| Compound | Symmetry | Case | Theory | Result | experiment |
|---|---|---|---|---|---|
| trigonal MoNbSi2C4 | P3m1, No. 156 | P3m1 order with 30% unlike pairs | DFT (PBEsol) | mean atomic volume 11.8 Å³ per atom | - |
| monoclinic ClI | P21/c, No. 14 | - | vdW-DF | density of electronic states g(E) within roughly 0.2 eV on either side of the Fermi level 0.682 states/eV per atom | - |
| trigonal PtHf3S8 | P-3m1, No. 164 | - | HSE06+D3(BJ) | computed band gap E_g 1.54 eV | - |
| L21 Co2MnGe | - | - | DFT (PBEsol) | orbital magnetic moment of the most magnetic element 0.015 Bohr magnetons | - |
| tetragonal Al2MoTi3 | P4/mmm, No. 123 | - | revTPSS | density of electronic states g(E) within roughly 0.2 eV on either side of the Fermi level 0.661 states/eV per atom | - |
| monoclinic C4H6N6Se3 | C2/c, No. 15 | - | r²SCAN+D3(BJ) | mean atomic volume 12.5 Å³ per atom | - |
| Sr4Ti3O10 | I4/mmm | - | r2SCAN meta-GGA | hole eff. mass (directional harmonic avg.) 1.456 m_e | - |
| tetragonal Au4Ni3 | I4/mmm, No. 139 | +2.4% uniaxial strain along [100], other dimensions held | PBEsol+DMFT | largest screened d-shell local moment in the paramagnetic phase 0.410 Bohr magnetons; maximum instantaneous local moment of a d shell 1.027 Bohr magnetons; quasiparticle mass enhancement factor m*/m_b 2.596 | - |
| tetragonal CuO | P42/mmc, No. 131 | - | PET-OMat-S (machine-learned potential) | mean atomic volume 11.1 Å³ per atom | CuO (C2/c): volume = 10.13 Å³/atom (diffraction) |
| rhombohedral TlKI2 | R-3m, No. 166 | - | HSE06 hybrid DFT | bulk modulus B_0 12 GPa | - |
| orthorhombic RuCrP | Pnma, No. 62 | +2.4% biaxial strain in the (001) plane | PBEsol+DMFT | largest screened d-shell local moment in the paramagnetic phase 3.457 Bohr magnetons; maximum instantaneous local moment of a d shell 3.709 Bohr magnetons | - |
| orthorhombic VHf2Si2Ge | Cmmm, No. 65 | - | PET-MAD-S 1.6 (machine-learned potential) | formation enthalpy -0.31 eV atom⁻¹ | - |